First-principles data

Task: estimate the DFT-HSE06 result for the (11-20) surface of PdPtGe (P3m1) (4.1 Å film) (remark: doubtful).
Answer: density of states within about 0.2 eV of the Fermi level 0.422 states/eV per atom

Task: estimate the DFT-PBEsol result for a (100)-cut slab of CeCu2Si2 (about 8 Å thick, with lanthanum in place of the outermost cerium).
Answer: density of states within about 0.2 eV of the Fermi level 0.892 states/eV per atom

Task: estimate the DFT-r2SCAN result for TiZnGa(11-20) surface (P-6m2) (film 16.7 angstroms in thickness).
Answer: density of states within about 0.2 eV of the Fermi level 0.479 states/eV per atom

Task: estimate the MVS result for Ca5Mg (P-6m2).
Answer: density of states within about 0.2 eV of the Fermi level 1.033 states/eV per atom

Task: estimate the WC result for TiNb(110) surface (P4/mmm) (film 12.1 angstroms in thickness).
Answer: density of states within about 0.2 eV of the Fermi level 1.525 states/eV per atom

Q: What does DFT-HSE06 give for Ag4Cu (P4/nmm)?
A: The density of states within about 0.2 eV of the Fermi level is 0.236 states/eV per atom.

Q: What does DFT-PBEsol give for VNi3(100) surface (Pmmn) (film 4.0 angstroms in thickness)?
A: The density of states within about 0.2 eV of the Fermi level is 1.228 states/eV per atom.

Q: What does DFT-HSE06 give for the (010) surface of BaCaZn (C2/m) (6.7 Å film)?
A: The density of states within about 0.2 eV of the Fermi level is 0.899 states/eV per atom.

Q: What does DFT-PBEsol give for the (001) surface of Y6CoCu5 (Immm) (7.2 Å film) (remark: doubtful)?
A: The density of states within about 0.2 eV of the Fermi level is 0.923 states/eV per atom.

Q: What does DFT-PBEsol give for a (001)-cut slab of Zn3In (about 8 Å thick, with lead in place of the outermost indium) (remark: doubtful)?
A: The density of states within about 0.2 eV of the Fermi level is 0.205 states/eV per atom.

As measured, NdCo2P2 (I4/mmm) has an ordered moment of 2.78 μB (for Nd, 2 K, neutron powder diffraction).
Task: estimate the r2SCAN+SOC result for ThCr2Si2-type NdCo2P2.
Answer: density of states within about 0.2 eV of the Fermi level 0.409 states/eV per atom, largest spin moment on one atom 2.679 μB and largest orbital moment on one atom, in size 0.568 μB

Task: estimate the DFT-PBEsol result for Co4AgAl5(110) surface (P4/mmm) (film 4.0 angstroms in thickness).
Answer: density of states within about 0.2 eV of the Fermi level 1.328 states/eV per atom

Task: estimate the mBEEF result for La4AgZn2Al(10-10) surface (R-3m) (film 7.6 angstroms in thickness).
Answer: density of states within about 0.2 eV of the Fermi level 1.060 states/eV per atom

Q: What does DFT-PBEsol give for Ag5Cu2(110) surface (I4/mmm) (film 10.0 angstroms in thickness)?
A: The density of states within about 0.2 eV of the Fermi level is 0.305 states/eV per atom.

Task: estimate the DFT-PBEsol result for a (110)-cut slab of Sc2HfGa (roughly 9 angstroms thick, using the ordered phase's crystallographic axes, outermost gallium atoms replaced by lead).
Answer: density of states within about 0.2 eV of the Fermi level 1.062 states/eV per atom

Task: estimate the WC result for MnFeAl2(110) surface (Fm-3m) (film 8.2 angstroms in thickness).
Answer: density of states within about 0.2 eV of the Fermi level 0.683 states/eV per atom, spin polarisation near the Fermi level -38.67 % and largest spin moment on one atom 2.805 μB